Simulation summary

We ran DFT-LDA on L12 trinickel silicide (cell parameters taken from Ni₃Ge) and found that its K_0 is 207 GPa.

We ran GGA-PBEsol on CoFe (#166) (initially R3̄m) and found that its net magnetic moment μ is 2.1 μB/atom. Experiment gives CoFe (CsCl type (B2), Pm-3m) a saturation moment per atom of 2.35 μB (atomically ordered).

When a 2D form of Bi₂Te₂Se (under an in-plane biaxial strain of +0.8%) is calculated with DFT-LDA (remark: doubtful: the k-points may have missed a band edge, or a crossing of bands), the valence band maximum below the vacuum level is 5.6 eV.

When WC-type molybdenum phosphide ((0001) plane strained biaxially by +2.4%, remaining dimensions unchanged) is calculated with GGA-PBEsol (remark: without LO-TO splitting), the highest phonon wavenumber at q = 0 (without LO–TO splitting) is 388 cm⁻¹. Experimentally, unstrained MoP (P-6m2) has a highest zone-centre phonon of 409 cm⁻¹ (single crystal, Raman at room temperature).

We ran GGA-PBEsol on titanium dioxide-B (-1% biaxial strain parallel to (001)) and found that its lattice constant a is 12.05 Å, its b lattice parameter is 3.696 Å, its lattice constant c is 6.584 Å, its crystal density is 3.777 g/cm3, its nearest-neighbor distance averaged over all atoms is 1.844 Å and its minimum first-shell distance around Ti is 1.768 Å. Experimentally, TiO2 (C2/m) has a = 12.197, b = 3.754, c = 6.535 Å (on the paper's own axes). Experimentally, unstrained TiO2 (TiO2(B), monoclinic, C2/m) has a density of 3.73 g/cm³.

We ran DFT-LDA on GaBAsSb (#160) (at 2.5 gigapascals) and found that its computed band gap is 0.0 eV.

When Cu₃SnO (#115) is calculated with PBE+U, the computed band gap is 0.0 eV.

When AlNb₂ (#194) is calculated with MACE-MPA-0 (machine-learned potential), the average volume per atom is 17 Å^3/atom.